1. trigonal Ca2MnZnO2SeS (P3m1): DFT-HSE06 net spin moment 0.62 Bohr magnetons per atom
2. tetragonal Mn2Mo3Pt2Ni3 (P4/mmm): BEEF-vdW net spin moment 0.78 Bohr magnetons per atom
3. tetragonal CrPt3 (I4/mmm), up-down-up-down spin configuration: DFT (LDA) net spin moment 0.00 Bohr magnetons per atom; vs observed: CrPt3 (Pm-3m): net moment 0.63 μB/atom (from the magnetisation, on an annealed alloy)
4. triclinic Co4Pt6Ni2CuAu3 (P1): DFT (LDA) net spin moment 0.61 Bohr magnetons per atom